DFT results

According to HSE06, a (010) film of FrLi2As (about 14 Å thick (on the ordered crystal's own axes), with In for the outermost Li) has a VBM depth below vacuum of 4.06 eV. At the r²SCAN level, the (010) surface of In2S3 (Fddd) (5.4 Å film) shows a VBM depth below vacuum of 6.55 eV. At the r²SCAN+D3(BJ) level, a Mg2Zn2Se3Te(0 1 0) slab (Cm) (4.2 Å thin film) shows a VBM depth below vacuum of 6.18 eV. At the HSE06 level, the (110) surface of Ge4C (C2/m) (14.4 Å film) shows a VBM depth below vacuum of 4.52 eV. At the r²SCAN level, the (11-20) surface of wurtzite MgS (P63mc) (6.0 Å film) shows a VBM depth below vacuum of 6.40 eV. According to r²SCAN+D3(BJ)-ATM, the (010) surface of LuYO4 (Cm) (3.6 Å film) has a VBM depth below vacuum of 4.97 eV. At the HSE12+SOC level, the (10-10) surface of PbSe (P63/mmc) (7.3 Å film) shows a VBM depth below vacuum of 5.25 eV. According to HSE06, a FrAt(1 1 0) slab (Pm-3m) (16.5 Å thin film) has a VBM depth below vacuum of 5.29 eV. At the r²SCAN level, a Cd4ZnSeTe4(0 1 0) slab (Cm) (8.9 Å thin film) shows a VBM depth below vacuum of 5.63 eV. At the MS-PBEl level, a Cu2HgSiSSe3(0 1 0) slab (Cm) (4.0 Å thin film) shows a VBM depth below vacuum of 5.50 eV. At the TASK level, a Na3BrI2(1 0 0) slab (Immm) (11.0 Å thin film) shows a VBM depth below vacuum of 6.00 eV. According to PBEsol, a thin (10-10)-oriented layer of AlSiO3 (around 8 Å in thickness, indices relative to the ordered structure's axes, outermost O exchanged for Se) has a VBM depth below vacuum of 4.94 eV. According to HSE03, a nanosheet of Sn2S3Te (C2/m) (2-layer-thick film) has a VBM depth below vacuum of 6.25 eV. According to r²SCAN+rVV10, a nanosheet of SiTe (C2) (1L) has a VBM depth below vacuum of 4.35 eV. According to PBEsol, an In3Ga2Sb5(1 0 0) slab (I-4m2) (9.0 Å thin film) has a VBM depth below vacuum of 4.51 eV. At the mBEEF level, the (001) surface of LiInSi2O6 (C2/c) (10.1 Å film) shows a VBM depth below vacuum of 6.41 eV. At the r²SCAN level, a nanosheet of AuInTe2 shows a VBM depth below vacuum of 5.81 eV. According to r²SCAN, the (010) surface of InGa2Al2P5 (Cm) (5.9 Å film) has a VBM depth below vacuum of 5.73 eV. At the LDA level, an In3Al2PAs4(1 0 0) slab (Imm2) (4.1 Å thin film) shows a VBM depth below vacuum of 5.39 eV. According to HSE06, a hexagonal CsVCl3(11-20) slab (P6_3/mmc) (10.8 Å thin film) (remark: not the ground state) has a VBM depth below vacuum of 4.68 eV. At the LDA level, a nanosheet of Pt2SSe2Te (P2_1) (4-layer-thick film) (remark: doubtful) shows a VBM depth below vacuum of 5.82 eV. At the LDA level, a nanosheet of Sc2S3 (P-3m1) (2-layer-thick film) shows a VBM depth below vacuum of 7.08 eV. At the LDA level, a nanosheet of TeSe2 shows a VBM depth below vacuum of 5.87 eV. At the MS-B86bl level, a K2NiF4-type Sr2TiO4(1 0 0) slab (5.8 Å thin film) shows a VBM depth below vacuum of 3.56 eV. At the BEEF-vdW level, a Cs4CrTe4(1 1 0) slab (I-42m) (10.6 Å thin film) shows a VBM depth below vacuum of 3.73 eV. According to rev-vdW-DF2, the (010) surface of Sc3GaN4 (C2/m) (7.8 Å film) has a VBM depth below vacuum of 3.88 eV. At the LDA level, a thin (010)-oriented layer of TlF (~9 Å thick, outermost Tl replaced by Cs) shows a VBM depth below vacuum of 4.57 eV. According to HISS+SOC, an antiperovskite Sr3GeO(1 0 0) slab (Pnma) (10.6 Å thin film) has a VBM depth below vacuum of 1.98 eV. At the vdW-DF3-opt1 level, a Cs2PtH4(1 0 0) slab (P4_2/mnm) (9.1 Å thin film) shows a VBM depth below vacuum of 4.43 eV. According to vdW-DF-cx, the (110) surface of Cd2SSe (I-42d) (6.3 Å film) has a VBM depth below vacuum of 5.80 eV. According to r²SCAN, a Cu2SnS3(1 0 0) slab (Cmc2_1) (5.7 Å thin film) has a VBM depth below vacuum of 5.51 eV. In the lab, Cu2SnS3 (Cc) shows an ionisation energy of 5.18 eV (powder, photoemission yield spectroscopy). According to HISS, a Ga5PAs3Sb(11-20) slab (R3m) (4.0 Å thin film) has a VBM depth below vacuum of 5.88 eV.